Calculated properties

With HSEsol, we obtain for lanthanum scandium oxide (P3m1) (at the lattice parameters of LaLuO₃) a calculated band gap of 4.9 eV. Measurements on unstrained LaScO3 (Pnma) find a band gap of 6.0 eV (onset of optical conductivity).